{"formula": "Li6SbAsO8", "sg": "P2", "xc": "SevenNet-l3i5 (machine-learned potential)", "volume [Å³/atom]": 9}
{"formula": "CsSr2V3O10", "sg": "P4/mmm", "xc": "PBE+U", "volume [Å³/atom]": 14}
{"formula": "WMoS4", "case": "2D sheet, keeping the WMoSe4 lattice", "xc": "DFT-PBE", "lowest optical phonon at the zone centre (negative if imaginary) [cm⁻¹]": 129.9}
{"formula": "ZrSnS2Se2", "sg": "P3m1", "case": "+2% uniaxial strain parallel to [1-100]", "xc": "DFT (LDA)", "energy relative to the unstrained cell [meV/atom]": 3.368, "uniaxial stress, positive in tension [GPa]": 2.359}
{"formula": "GeSe", "case": "2D sheet, strained -1.5% along both in-plane axes", "xc": "AM05", "ionization potential [eV]": 4.3}
{"formula": "Cu3TeS3Cl", "sg": "R3m", "case": "(0001) in-plane biaxial strain of +3%", "xc": "DFT-PBEsol", "energy relative to the unstrained cell [meV/atom]": 10.79, "mean in-plane stress, positive in tension [GPa]": 3.028, "hole mass (harmonic mean over directions) [m_e]": 0.734}
{"formula": "cubic perovskite YRh3B", "xc": "DFT (LDA)", "density of states within about 0.2 eV of the Fermi level [states/eV per atom]": 0.665}
{"formula": "KSrCO3F", "sg": "P-6m2", "case": "+3% uniaxial strain parallel to [0001]", "xc": "DFT-r2SCAN", "lowest optical phonon at the zone centre (negative if imaginary) [cm⁻¹]": 77.37, "mean electronic relative permittivity": 2.229, "long-wavelength refractive index (mean over directions)": 1.493, "birefringence (extraordinary less ordinary index)": -0.109, "experimental value": "unstrained KSrCO3F (P-6m2): size of the birefringence 0.1049 (at 1064 nm, refractive indices measured at five wavelengths)"}
{"formula": "NbSiC2", "sg": "P63mc", "xc": "DFT-PBEsol", "formation energy [eV/atom]": 0.1}
{"formula": "In2PAs", "sg": "P-4m2", "xc": "GFN1-xTB (tight binding)", "energy relative to the R3m order [meV/atom]": -4.395}
{"formula": "Mn2Ta2O7", "sg": "Fd-3m", "case": "in the ferromagnetic phase", "xc": "DFT-PBE", "lattice constant a [Å]": 10.35, "density [g/cm³]": 6.999, "mean distance to the nearest neighbour [Å]": 2.048}
{"formula": "Ga7AlP6Sb2", "sg": "Pm", "xc": "MACE-MPA-0 (machine-learned potential)", "shear modulus (Hill average) [GPa]": 36.42, "Young's modulus (Hill average) [GPa]": 92.93}
{"formula": "TaMo3N4", "sg": "P2/m", "case": "+2.25% uniaxial strain parallel to [001]", "xc": "PET-OMAD-S (machine-learned potential)", "energy relative to the unstrained cell [meV/atom]": 8.415, "uniaxial stress, positive in tension [GPa]": 12.34}
{"formula": "Ni4Cd2Si7", "sg": "C2/m", "xc": "DFT-PBE", "largest spin moment on one atom [μB]": 0.000}
{"formula": "PtNiAs", "sg": "P4/nmm", "case": "on the lattice of RhNiAs", "xc": "DFT-PBE", "density of states within about 0.2 eV of the Fermi level [states/eV per atom]": 0.623}
{"formula": "LiCu", "sg": "R-3m", "xc": "DFT-PBE", "volume [Å³/atom]": 13}
{"formula": "SbSe3", "sg": "P4/mmm", "case": "+5.4% shear strain between [001] and [100]", "xc": "PBEsol+D3+SOC", "remark": "doubtful", "mean Fermi velocity [10⁵ m/s]": 10.32}
{"formula": "Ba3HfTi2O9", "sg": "Cmm2", "xc": "DFT-r2SCAN", "formation energy [eV/atom]": -3.5}
{"formula": "PbBr2", "sg": "P-3m1", "xc": "GW (G₀W₀@PBE)", "calculated band gap [eV]": 3.6, "experimental value": "PbBr2 (Pnma): band gap 4.23 eV (from exciton spectrum)"}
{"formula": "La2ScAlO6", "sg": "P4/mmm", "xc": "DFT-PBE", "electron effective mass [m_e]": 0.61}
{"formula": "Ta2Nb2AsP3", "sg": "C2", "xc": "DFT-PBE", "remark": "doubtful", "density of states within about 0.2 eV of the Fermi level [states/eV per atom]": 0.105}
{"formula": "NaGaSSe", "case": "2D sheet", "xc": "DFT-PBE", "density of states within about 0.2 eV of the Fermi level [states/eV per atom]": 1.153}
{"formula": "Ti3VO8", "sg": "Immm", "xc": "DFT-PBE", "largest spin moment on one atom [μB]": 0.853}
{"formula": "MgTm2Ni2", "sg": "P4/mbm", "xc": "DFT-PBE", "lattice constant a [Å]": 7.263, "lattice constant c [Å]": 3.683}